Calculated properties

Crystal & Space group & Case & Theory & Remark & IP [eV] & experiment \\
\hline
Al2SeS & R3m & sheet, 2 layers & PBE0@PBE & doubtful & 6.60 & - \\
(100)-oriented rutile-type silica surface & - & 8.4 Å thick & LAK & - & 9.16 & SiO2 (amorphous): ionisation energy = 9.4 eV \\
Bi3 Sb4 Sc1 Se4 Te8 & - & 2D slab & PBE & doubtful & 5.33 & - \\
AlOF & Pmmn & sheet, 1 layer & PBEsol+D3(BJ) & - & 7.99 & - \\
Y3AlN4 & R-3m & (11-20) surface, 6.7 Å film & HSEsol & - & 3.48 & - \\
Ga2AlNP2 & P3m1 & (11-20) surface, 5.5 Å film & WC & - & 5.18 & - \\
(100)-oriented Ge2 Si1 surface & C2/m & 17.8 Å slab, dangling bonds saturated with H & r²SCAN & - & 4.44 & - \\
Pt4 S7 Se1 & - & 2D slab & HSE06@PBE & doubtful & 6.78 & - \\
silver sulfide (Ag2S) & Cmcm & (010) facet, 7.4 Å thick & PBE & - & 5.64 & - \\
strontium cerate (SrCeO3) & P3m1 & (11-20) facet, 3.8 Å thick & PBEsol & - & 4.47 & - \\
α-V2O5 & Pmmn & sheet, 2 layers & PBE+D3(BJ) & - & 8.77 & - \\
(110)-oriented chalcopyrite zinc tin phosphide surface & - & 4.0 Å thick & PBE & - & 5.33 & ZnSnP2 (I-42d): ionisation energy = 5.2 eV \\
Hg2SSe & P3m1 & (11-20) surface, 4.3 Å film & HSEsol & - & 6.12 & - \\
chalcopyrite CdGeAs2 & I-42d & (110) surface, 8.4 Å film & PBEsol & - & 4.98 & - \\
(100)-oriented In1 N3 Sc1 Y1 surface & C2/m & 9.8 Å thick & r²SCAN & - & 3.32 & - \\
(11-20)-oriented As2 B1 Ga1 surface & R3m & 7.5 Å thick & PBE & - & 5.00 & - \\
Ga5 In1 S2 Se4 & Cm & 2D slab, 2L & HSE06@PBE & doubtful & 6.00 & - \\
Sn2GeSeTe2 & P3m1 & (11-20) surface, 6.4 Å film & PBEsol & - & 4.52 & - \\
BN & - & sheet & LDA & - & 6.21 & - \\
silver diphosphide (AgP2) & P21/c & (001) facet, 18.1 Å thick & PBE & - & 5.13 & - \\
Br5 I1 Mg1 Sn1 & - & 2D slab & PBE+D3 & doubtful & 6.81 & - \\
S1 Te1 W1 & P-3m1 & 2D slab, 1 layer thick & r²SCAN & doubtful & 5.95 & - \\
(100)-oriented As1 Ca1 Fe2 P1 surface & I4mm & 3.9 Å thick & PBE & doubtful & 4.71 & - \\
(11-20)-oriented wurtzite aluminum phosphide surface & - & 5.8 Å thick & WC & - & 5.79 & - \\
As1 Ge2 P1 & - & 2D slab & HSE03 & - & 5.77 & - \\
CdI2-type platinum dioxide & - & 2D slab, 4L & r²SCAN & - & 7.25 & - \\
Ga1 In1 Se1 Te1 & Cm & 2D slab, 2L & LDA & - & 5.38 & - \\
As4 S3 Se3 & - & 2D slab & r²SCAN & doubtful & 5.88 & - \\
(010)-oriented Ge1 S2 Sn1 surface & Cm & 7.9 Å thick & LDA & - & 5.00 & - \\
(11-20)-oriented B2 N1 P1 surface & R3m & 5.8 Å thick & PBEsol & - & 5.37 & - \\
(11-20)-oriented Cd2 Hg1 S5 Zn2 surface & R3m & 6.0 Å thick & HSE03 & - & 6.49 & - \\
diaspore (HAlO2) & - & (110) facet, 5.5 Å thick & PBEsol & doubtful: the cells may differ in a second way, such as a distortion that only some of them made, so their differences needn't come from the stated change & 6.95 & - \\